LDA run on lithium barium fluoride LiBaF3 (Pm-3m), +3% strain applied along the [001] axis finished: atomic volume = 12 Å3/atom
r²SCAN run on rock-salt InTe, under 3 GPa finished: atomic volume = 29 Å3/atom; vs observed: InTe (Fm-3m) at ambient pressure: volume 29.22 Å³/atom (diffraction)
r²SCAN run on rock-salt CaS (Fm-3m), biaxially strained by +1.6% in the (111) plane finished: atomic volume = 24 Å3/atom; vs observed: unstrained CaS (Fm-3m): volume 23.03 Å³/atom (diffraction)
LDA run on zinc-blende AlP (F-43m) finished: atomic volume = 20 Å3/atom
LDA run on AlB2N2P (I-4m2), -3.6% strain applied along the [100] axis finished: atomic volume = 9 Å3/atom
GGA-PBEsol run on dolomite MgCaC2O6 (R-3), biaxially strained by -1% in the (0001) plane finished: atomic volume = 11 Å3/atom; vs observed: unstrained MgCaC2O6 (R-3): volume 10.67 Å³/atom (297 K, diffraction)
GGA-PBEsol run on vanadium molybdenum nitride VMo3N4 (P-6m2) finished: atomic volume = 10 Å3/atom
GFN1-xTB (tight binding) run on Ge3Si (P-4m2), +4.5% strain applied along the [001] axis finished: atomic volume = 24 Å3/atom
r2SCAN+rVV10 run on gallium arsenide GaAs, biaxially strained by -3% in the (111) plane finished: atomic volume = 22 Å3/atom; vs observed: unstrained GaAs (F-43m): volume 22.59 Å³/atom (diffraction)
GGA-PBEsol run on A-La2O3, biaxially strained by -1.2% in the (0001) plane finished: atomic volume = 16 Å3/atom; vs observed: unstrained La2O3 (Ia-3): volume 18.62 Å³/atom (diffraction)
GGA-PBEsol run on KTaO3 (Pm-3m), -2.4% biaxial strain in the (001) plane finished: atomic volume = 12 Å3/atom; vs observed: unstrained KTaO3 (Pm-3m): volume 12.69 Å³/atom (298 K, diffraction)
r²SCAN run on Ti (Fm-3m) finished: atomic volume = 17 Å3/atom; vs observed: Ti (P63/mmc): volume 17.66 Å³/atom (diffraction)
LDA run on intermetallic IrCu (P4/mmm) finished: atomic volume = 13 Å3/atom
PBE+D3 run on T2-Al2MgC2 finished: atomic volume = 11 Å3/atom; vs observed: volume 11.49 Å³/atom (298 K, diffraction)
AM05 run on zinc selenide ZnSe, biaxially strained by -1% in the (001) plane finished: atomic volume = 23 Å3/atom; vs observed: unstrained ZnSe (F-43m): volume 22.55 Å³/atom (diffraction)
LAK run on Ge2Si (I4_1/amd), biaxially strained by +1% in the (001) plane finished: atomic volume = 23 Å3/atom
r²SCAN run on SiSn (P-6m2), biaxially strained by -1.6% in the (0001) plane finished: atomic volume = 26 Å3/atom
GGA-PBEsol run on O3-NaScO2 (R-3m), +2% biaxial strain in the (0001) plane finished: atomic volume = 12 Å3/atom; vs observed: unstrained NaScO2 (R-3m): volume 11.77 Å³/atom (diffraction)
PET-MAD-S 1.6 (machine-learned potential) run on indium gallium nitride InGaN2 (P-4m2) finished: atomic volume = 13 Å3/atom
r²SCAN run on B1 ScN, under 6 GPa finished: atomic volume = 11 Å3/atom; vs observed: ScN (Fm-3m) at ambient pressure: volume 11.46 Å³/atom (diffraction)
GGA-PBEsol run on zirconium tantalum germanide ZrTaGe2 (P4/mmm) finished: atomic volume = 19 Å3/atom
GGA-PBEsol run on 3R-CaGe2 (R-3m) finished: atomic volume = 23 Å3/atom
PET-OMAD-S (machine-learned potential) run on TiCu2Al (Fm-3m), at 8 GPa finished: atomic volume = 13 Å3/atom; vs observed: TiCu2Al (Fm-3m) at ambient pressure: volume 13.66 Å³/atom (diffraction)
PET-MAD-S 1.6 (machine-learned potential) run on Si, under 6 GPa finished: atomic volume = 19 Å3/atom; vs observed: Si (Fd-3m) at ambient pressure: volume 20.02 Å³/atom (diffraction)
GGA-PBEsol run on Ca2PI (R-3m), under 8 GPa finished: atomic volume = 24 Å3/atom; vs observed: Ca2PI (R-3m) at ambient pressure: volume 29.75 Å³/atom (diffraction)
r²SCAN run on fluorite-type Al2Pt (Fm-3m), biaxially strained by +3% in the (110) plane finished: atomic volume = 17 Å3/atom; vs observed: unstrained Al2Pt (Fm-3m): volume 17.20 Å³/atom (diffraction)
MACE-MPA-0 (machine-learned potential) run on intermetallic CsAu (Pm-3m), -1.2% strain applied along the [001] axis finished: atomic volume = 42 Å3/atom; vs observed: unstrained CsAu (Pm-3m): volume 38.60 Å³/atom (293 K, diffraction)
GGA-PBEsol run on WC-type MoP, -0.8% strain applied along the [0001] axis finished: atomic volume = 14 Å3/atom; vs observed: unstrained MoP (P-6m2): volume 14.35 Å³/atom (diffraction)
LDA run on A15 Mo3Si (Pm-3n) finished: atomic volume = 14 Å3/atom; vs observed: volume 14.64 Å³/atom (diffraction)
SevenNet-0 (machine-learned potential) run on B2 CuPd (Pm-3m) finished: atomic volume = 14 Å3/atom; vs observed: volume 13.34 Å³/atom (diffraction)
PET-OMat-S (machine-learned potential) run on intermetallic NiAgAl (I4mm) finished: atomic volume = 14 Å3/atom
GGA-PBEsol run on zirconium niobium silicide ZrNbSi (P3m1) finished: atomic volume = 19 Å3/atom